DFT results

| formula | space group | expt. | method | remark | result |
|---|---|---|---|---|---|
| Cd2ZnS3 | Cmc21 | - | G0W0 with the Wannier-Mott model (from r2SCAN) | with the binding by the Wannier-Mott model | calculated E_g^opt (G0W0+BSE) 2.66 eV; lowest direct excitonic transition energy from G₀W₀ and the Bethe–Salpeter equation 2.66 eV |
| K2NaTlO3 | P21/c | - | G0W0 with the Bethe-Salpeter equation (from r2SCAN) | - | calculated E_g^opt (G0W0+BSE) 2.71 eV; lowest direct excitonic transition energy from G₀W₀ and the Bethe–Salpeter equation 2.71 eV; calculated exciton binding energy included in the optical gap 0.62 eV |
| N2S3O | No. 9 | - | G0W0 with the Bethe-Salpeter equation (from r2SCAN) | - | calculated E_g^opt (G0W0+BSE) 2.53 eV; lowest direct excitonic transition energy from G₀W₀ and the Bethe–Salpeter equation 2.60 eV; calculated exciton binding energy included in the optical gap 1.72 eV |
| CsAsOF4 | No. 14 | - | G0W0 with the Bethe-Salpeter equation (from r2SCAN) | - | calculated E_g^opt (G0W0+BSE) 6.28 eV; lowest direct excitonic transition energy from G₀W₀ and the Bethe–Salpeter equation 6.31 eV; calculated exciton binding energy included in the optical gap 2.34 eV |
| Al2MgS4 | No. 166 | Al2MgS4 (Pnma): band gap = 4.14 eV (single crystal, 300 K, optical energy gap) | G0W0 with the Bethe-Salpeter equation (from r2SCAN) | estimated for the indirect exciton, with the direct one at 3.83 eV | calculated E_g^opt (G0W0+BSE) 3.68 eV |
| Na2SeO4 | P21/c | - | G0W0 with the Bethe-Salpeter equation (from r2SCAN) | estimated for the indirect exciton, with the direct one at 3.60 eV | calculated E_g^opt (G0W0+BSE) 3.50 eV |
| ThK3F7 | No. 8 | - | G0W0 with the Bethe-Salpeter equation (from r2SCAN) | - | calculated E_g^opt (G0W0+BSE) 8.97 eV; lowest direct excitonic transition energy from G₀W₀ and the Bethe–Salpeter equation 9.04 eV; calculated exciton binding energy included in the optical gap 1.54 eV |
| TlZnAsO4 | P21 | - | G0W0 with the Bethe-Salpeter equation (from r2SCAN) | estimated for the indirect exciton, with the direct one at 5.20 eV | calculated E_g^opt (G0W0+BSE) 5.06 eV |
| Mo5CaO8 | No. 14 | - | G0W0 with the Wannier-Mott model (from r2SCAN) | with the binding by the Wannier-Mott model | calculated E_g^opt (G0W0+BSE) 0.57 eV; lowest direct excitonic transition energy from G₀W₀ and the Bethe–Salpeter equation 0.57 eV |
| Te2SO7 | No. 31 | - | G0W0 with the Bethe-Salpeter equation (from r2SCAN) | - | calculated E_g^opt (G0W0+BSE) 5.11 eV; lowest direct excitonic transition energy from G₀W₀ and the Bethe–Salpeter equation 5.19 eV; calculated exciton binding energy included in the optical gap 0.67 eV |
| Tl2TiO3 | Pnma | - | G0W0 with the Wannier-Mott model (from r2SCAN) | with the binding by the Wannier-Mott model | calculated E_g^opt (G0W0+BSE) 3.09 eV; lowest direct excitonic transition energy from G₀W₀ and the Bethe–Salpeter equation 3.09 eV |
| Ti3Ca2O8 | No. 12 | - | G0W0 with the Bethe-Salpeter equation (from r2SCAN) | estimated for the indirect exciton, with the direct one at 4.27 eV | calculated E_g^opt (G0W0+BSE) 4.09 eV |
| LuPaO4 | P4/mmm | - | G0W0 with the Bethe-Salpeter equation (from r2SCAN) | estimated for the indirect exciton, with the direct one at 4.84 eV | calculated E_g^opt (G0W0+BSE) 4.62 eV |
| Hg2ZnS3 | Cmc21 | - | G0W0 with the Wannier-Mott model (from r2SCAN) | with the binding by the Wannier-Mott model | calculated E_g^opt (G0W0+BSE) 1.26 eV; lowest direct excitonic transition energy from G₀W₀ and the Bethe–Salpeter equation 1.26 eV |
| PtSnO4 | I41md | - | G0W0 with the Bethe-Salpeter equation (from r2SCAN) | - | calculated E_g^opt (G0W0+BSE) 2.06 eV; lowest direct excitonic transition energy from G₀W₀ and the Bethe–Salpeter equation 2.10 eV; calculated exciton binding energy included in the optical gap 0.47 eV |
| Na2SrO2 | P-3m1 | - | G0W0 with the Bethe-Salpeter equation (from r2SCAN) | - | calculated E_g^opt (G0W0+BSE) 4.66 eV; lowest direct excitonic transition energy from G₀W₀ and the Bethe–Salpeter equation 4.66 eV; calculated exciton binding energy included in the optical gap 0.53 eV |
| monoclinic WMgO4 | - | band gap = 4.06 eV (wolframite, monoclinic) | G0W0 with the Bethe-Salpeter equation (from r2SCAN) | - | calculated E_g^opt (G0W0+BSE) 4.43 eV; lowest direct excitonic transition energy from G₀W₀ and the Bethe–Salpeter equation 4.47 eV; calculated exciton binding energy included in the optical gap 1.08 eV |
| MgNaSb | No. 129 | - | G0W0 with the Wannier-Mott model (from r2SCAN) | estimated for the indirect exciton, with the direct one at 2.19 eV, and with the binding by the Wannier-Mott model | calculated E_g^opt (G0W0+BSE) 2.09 eV |
| Mg3ZnO4 | Pm-3m | - | G0W0 with the Bethe-Salpeter equation (from r2SCAN) | estimated for the indirect exciton, with the direct one at 6.11 eV | calculated E_g^opt (G0W0+BSE) 4.82 eV |
| BaB4S7 | Pmn21 | - | G0W0 with the Bethe-Salpeter equation (from r2SCAN) | - | calculated E_g^opt (G0W0+BSE) 4.00 eV; lowest direct excitonic transition energy from G₀W₀ and the Bethe–Salpeter equation 4.00 eV; calculated exciton binding energy included in the optical gap 0.20 eV |
| ordered Mg0.125Zn0.875Se | No. 5 | - | G0W0 with the Wannier-Mott model (from r2SCAN) | with the binding by the Wannier-Mott model | calculated E_g^opt (G0W0+BSE) 2.86 eV |
| Al2InN3 | No. 36 | - | G0W0 with the Wannier-Mott model (from r2SCAN) | with the binding by the Wannier-Mott model | calculated E_g^opt (G0W0+BSE) 3.86 eV; lowest direct excitonic transition energy from G₀W₀ and the Bethe–Salpeter equation 3.86 eV |
| ordered Al2CSe0.5S0.5 | No. 156 | - | G0W0 with the Bethe-Salpeter equation (from r2SCAN) | estimated for the indirect exciton, with the direct one at 4.20 eV | calculated E_g^opt (G0W0+BSE) 3.56 eV |
| scheelite-type HfGeO4 | - | - | G0W0 with the Bethe-Salpeter equation (from r2SCAN) | estimated for the indirect exciton, with the direct one at 6.45 eV | calculated E_g^opt (G0W0+BSE) 6.32 eV |
| MgHfO3 | R3c | - | G0W0 with the Bethe-Salpeter equation (from r2SCAN) | - | calculated E_g^opt (G0W0+BSE) 7.00 eV; lowest direct excitonic transition energy from G₀W₀ and the Bethe–Salpeter equation 7.02 eV; calculated exciton binding energy included in the optical gap 0.66 eV |
| MgAl2GeN4 | I-42m | - | G0W0 with the Wannier-Mott model (from r2SCAN) | with the binding by the Wannier-Mott model | calculated E_g^opt (G0W0+BSE) 5.25 eV; lowest direct excitonic transition energy from G₀W₀ and the Bethe–Salpeter equation 5.25 eV |
| Bi3AsTe6 | R3m | - | G0W0 with the Wannier-Mott model (from r2SCAN) | with the binding by the Wannier-Mott model | calculated E_g^opt (G0W0+BSE) 0.52 eV; lowest direct excitonic transition energy from G₀W₀ and the Bethe–Salpeter equation 0.52 eV |
| AgGaTe2 | I-42d | band gap = 1.31 eV (chalcopyrite, 300 K, direct) | G0W0 with the Wannier-Mott model (from r2SCAN) | with the binding by the Wannier-Mott model | calculated E_g^opt (G0W0+BSE) 1.22 eV; lowest direct excitonic transition energy from G₀W₀ and the Bethe–Salpeter equation 1.22 eV |
| Al12CaO19 | No. 194 | - | G0W0 with the Bethe-Salpeter equation (from r2SCAN) | - | calculated E_g^opt (G0W0+BSE) 7.37 eV; lowest direct excitonic transition energy from G₀W₀ and the Bethe–Salpeter equation 7.37 eV; binding energy of the lowest-lying singlet exciton with one-shot GW energies 0.446 eV |